HSE06@PBE predicts that a neutral cadmium antisite on the zinc site (Cd_Zn) (site 2 of 4) in CdZn4Se5 [Cm] (cell size N_atoms = 30) has a computed widest gap near the Fermi level of 1.847 eV and a computed gap between filled and empty levels of 1.847 eV. Measurements on Cd0.2Zn0.8Se (alloy, zincblende, F-43m) find a band gap of 2.37 eV (film, 300 K, spectroscopic ellipsometry).